Simulation summary

* Sr<sub>11</sub>Pb<sub>4</sub>Ti<sub>10</sub>O<sub>35</sub> (P1, triclinic): r²SCAN volume 13.1 Å³/atom
* Li<sub>3</sub>ScCl<sub>6</sub> (P6<sub>3</sub>/mcm, hexagonal): r²SCAN+rVV10 volume 20.2 Å³/atom
* Pr<sub>4</sub>Ru<sub>3</sub>Rh<sub>12</sub>Hg<sub>9</sub>B<sub>8</sub> (Cmmm, orthorhombic): r²SCAN volume 16.3 Å³/atom
* Li3InO3 (R-3): r²SCAN+rVV10 volume 9.9 Å³/atom; vs measured: Li3InO3 (P-3c1): volume = 9.91 Å³/atom (diffraction)
* Ni3Cr2O6 (C2/m): r²SCAN+U volume 9.7 Å³/atom
* GaGeTe (R-3m): r²SCAN+rVV10 volume 27.8 Å³/atom
* Ag4Ru4O13 (P2/c): r²SCAN volume 12.3 Å³/atom
* CuCd15Ge15BiAs32 (P-4): r²SCAN volume 25.3 Å³/atom